When GeSeSnTe (space group R3m) is calculated with PBEsol, the V/N is 26 A^3/atom.
When Fe$_{2}$Mn$_{3}$Ni$_{3}$ (space group P$\bar{4}$m2) (in the Fe$_{2}$Pt$_{3}$Ni$_{3}$ lattice) is calculated with PBEsol, the magnetization M is 2.2 μB per atom.
When alpha-NiS (space group P63/mmc) is calculated with PBEsol, the DOS within ~0.2 eV of E$_{F}$ is 0.626 states/eV per atom and the average band velocity magnitude at E$_{F}$ is 3.694 10⁵ m/s.
When NbSi$_{4}$Ti (space group F222) (ε$_{biax}$ = -2.25% in the (001) plane) is calculated with PET-OMat-S (machine-learned potential), the V/N is 14 A^3/atom.
We ran PBE on fluorite F$_{2}$Mg and found that its mass per unit volume is 3.302 g/cm3, its avg. NN distance r$_{NN}$ is 2.167 Å, its lattice constant a is 5.004 Å and its ⟨d⟩ from the Mg site to its 8 NNs is 2.167 Å. In experiments on F2Mg (P42/mnm), the density is 3.18 g/cm³ (Irtran-1).
When WMoSe4 (space group Pmma) is calculated with optB88-vdW, the formation energy from the elements is -0.6 eV/atom.
When InLi$_{2}$Pb (space group Fm$\bar{3}$m) ((001) biaxial strain, ε$_{∥}$ = +3%, ε$_{⊥}$ = 0) is calculated with PBEsol, the energy relative to the unstrained structure is 7.803 meV atom⁻¹ and the direction-averaged in-plane stress σ$_{ip}$ (positive for tension) is 2.086 GPa.
We ran LAK on half-Heusler MnPtSn (space group F-43m) (+2% biaxial strain in the (111) plane) and found that its theoretical energy band gap is 0.0 eV.
We ran MEAM (force field) on Co$_{2}$Fe$_{2}$MnNi$_{7}$ (space group P$\bar{4}$m2) and found that its V/N is 11 A^3/atom.
We ran rev-vdW-DF2 on BN (space group P-6m2) (-1% uniaxial strain along [11-20]) and found that its lowest zone-centre optic mode frequency (negative when imaginary) is 45.59 1/cm.
When Ga2InBN4 (space group P-6m2) is calculated with MACE-MPA-0 (machine-learned potential) (remark: doubtful: it includes the strain energy of another functional's geometry), the formation energy from the elements is 0.5 eV/atom.
When HfTe5 (space group Cmcm) (-1% biaxial strain in the (010) plane) is calculated with SevenNet-0+D3(BJ) (machine-learned potential), the energy relative to the unstrained structure is 1.444 meV atom⁻¹ and the direction-averaged in-plane stress σ$_{ip}$ (positive for tension) is -0.754 GPa.
When O$_{2}$SZn$_{3}$ (space group Cmc2$_{1}$) (ε$_{biax}$ = +1.5% in the (001) plane) is calculated with HSE06@PBE, the theoretical E$_{g}$^dir is 2.594 eV.
When a free-standing 2D crystal of ordered InSe$_{0.5}$S$_{0.5}$ is calculated with HSE06@PBE, the theoretical energy band gap is 2.6 eV.
When HfO$_{6}$Pb$_{2}$Zr (space group Fm$\bar{3}$m) (in the Pb$_{2}$ZrTiO$_{6}$ lattice) is calculated with PBE, the electron effective mass m* is 0.25 m₀.
When a free-standing 2D crystal of Ge$_{2}$InS$_{5}$Sb is calculated with PBE, the electron effective mass m* is 0.23 m₀.
We ran PET-MAD-S 1.6+D3(BJ) (machine-learned potential) on O$_{4}$TeZr (space group Cmmm) and found that its V/N is 13 A^3/atom.
We ran PBE on CsF$_{5}$Pd$_{2}$ (space group Imma) (ε$_{biax}$ = +2.25% in the (001) plane) and found that its DOS within ~0.4 eV of E$_{F}$ is 0.551 states/eV per atom, its energy relative to the unstrained structure is 3.027 meV atom⁻¹ and its direction-averaged in-plane stress σ$_{ip}$ (positive for tension) is 1.165 GPa.
We ran PBEsol on ordered Ge$_{0.25}$Si$_{0.75}$ (space group P3m1) and found that its Voigt–Reuss–Hill shear modulus is 58.78 GPa, its VRH Young's modulus is 144.1 GPa, its elastic stiffness coefficient c$_{11}$ is 176.4 GPa, its elastic stiffness coefficient c$_{12}$ is 50.15 GPa and its elastic stiffness coefficient c$_{13}$ is 33.49 GPa.
When ordered W$_{0.5}$Mo$_{0.5}$ (space group Cmmm) ((001) biaxial strain, ε$_{∥}$ = -3.6%, ε$_{⊥}$ = 0) is calculated with EAM (force field) (remark: without LO-TO splitting), the maximum zone-center phonon frequency (no LO-TO splitting) is 288 1/cm.
When Ga4TeSe2S (space group P3m1) is calculated with r²SCAN+rVV10, the theoretical energy band gap is 1.0 eV.
We ran PET-OMat-S (machine-learned potential) on Al$_{3}$FeNi$_{3}$Zn (space group P4mm) and found that its V/N is 12 A^3/atom.
We ran PBEsol on Ag$_{2}$Na (space group Fd$\bar{3}$m) and found that its isotropic Poisson ratio (VRH) is 0.292, its polycrystalline longitudinal elastic wave velocity v$_{l}$ is 3.819 km s⁻¹, its v$_{t}$ (polycrystal) is 2.070 km s⁻¹ and its Debye temperature (elastic) is 252.8 K. In the lab, it shows a Debye temperature of 233 K (polycrystal, calorimetric, low-temperature heat capacity).
When Sn2ZrTiO6 (space group P4mm) is calculated with PBE0, the theoretical energy band gap is 2.8 eV.